First-principles data

DFT (r2SCAN) predicts that Rh2Si3Bi (P1) has an atomic volume of 18.0 A^3/atom.

r²SCAN+rVV10 predicts that tetragonal Cu2 Sn1 Ta1 Te5 (P-4) has an atomic volume of 29.3 A^3/atom.

DFT (r2SCAN) gives orthorhombic Ge1 Sc2 Sn1 (Cmcm) an atomic volume of 21.2 A^3/atom.

r²SCAN+rVV10 gives monoclinic Cr1 P4 Zn3 (P21/c) an atomic volume of 17.1 A^3/atom.

DFT (r2SCAN) gives monoclinic O6 Ti1 Zr2 (Pc) an atomic volume of 11.3 A^3/atom.

Measurements on SrC2 (I4/mmm) find a volume of 19.09 Å³/atom (diffraction). DFT (r2SCAN) predicts that tetragonal strontium acetylide (I4/mcm) has an atomic volume of 17.3 A^3/atom.

DFT (r2SCAN) gives monoclinic O7 Sb2 Zr2 (C2/c) an atomic volume of 13.5 A^3/atom.

DFT (r2SCAN) predicts that tetragonal N5 Sc1 Si3 (I4/m) has an atomic volume of 11.7 A^3/atom.

r²SCAN+U predicts that trigonal F6 Fe1 Mo1 (P-3m1) has an atomic volume of 16.0 A^3/atom.

DFT (r2SCAN) gives Sc5Ni2Sb (I4/mcm) (no spin) an atomic volume of 19.8 A^3/atom.

DFT (r2SCAN) predicts that PrPtSn (F-43m) has an atomic volume of 26.2 A^3/atom.

DFT (r2SCAN) predicts that monoclinic Al2 O5 Sr2 (C2/c) has an atomic volume of 13.6 A^3/atom.

DFT (r2SCAN) gives Mg2FePdGe2 (P4/nmm) an atomic volume of 17.0 A^3/atom.

DFT (r2SCAN) gives Ba2V5SbAs4 (I4/m) an atomic volume of 24.4 A^3/atom.

r²SCAN+rVV10 gives Nb3P4 (P21/c) an atomic volume of 15.9 A^3/atom.

r²SCAN+rVV10 predicts that NbAsO3 (P-1) has an atomic volume of 14.2 A^3/atom.

r²SCAN+rVV10 predicts that monoclinic Al3 Bi1 Te6 (P21/c) has an atomic volume of 35.3 A^3/atom.

DFT (r2SCAN) gives rhombohedral C2 Ta2 V1 (R-3m) an atomic volume of 11.9 A^3/atom.

DFT (r2SCAN) gives monoclinic Ba2 S5 W1 (C2/m) an atomic volume of 28.0 A^3/atom.

DFT (r2SCAN) gives tetragonal Ca1 Mn1 Te2 (P4/nmm) an atomic volume of 32.0 A^3/atom.

hybrid DFT (HSE06) predicts that NaNbN2 (R-3m) has an atomic volume of 11.8 A^3/atom.

r²SCAN+rVV10 predicts that GeTeSe (C2/c) has an atomic volume of 30.6 A^3/atom.

r²SCAN+U gives hexagonal Ba2 Cr1 Fe1 O5 (P-62m) an atomic volume of 15.6 A^3/atom.

r²SCANh gives tetragonal Cr1 O4 Ru1 (I41md) an atomic volume of 10.2 A^3/atom.

r²SCAN+rVV10 predicts that tetragonal As1 B1 Mg4 Se4 (P4/mmm) has an atomic volume of 19.5 A^3/atom.

DFT-PBEsol gives tetragonal Cr1 Nb5 O6 (P4/mmm) an atomic volume of 11.9 A^3/atom.

DFT (r2SCAN) gives orthorhombic Ga1 La1 S5 Sr2 (Pnma) an atomic volume of 24.8 A^3/atom.

DFT (r2SCAN) gives tetragonal K4 Mo1 O4 (P-421c) an atomic volume of 18.1 A^3/atom.

hybrid DFT (HSE06) gives orthorhombic Ca2 Ga1 N3 Sn1 (Pnma) an atomic volume of 14.8 A^3/atom.

r²SCAN+rVV10 predicts that orthorhombic As1 Ba3 Bi1 (Pnma) has an atomic volume of 44.7 A^3/atom.

r²SCAN+rVV10 gives monoclinic Cu3 Gd1 O3 (P2/c) an atomic volume of 14.2 A^3/atom.

DFT (r2SCAN) gives orthorhombic Ga7 Ge2 (Pmma) an atomic volume of 19.1 A^3/atom.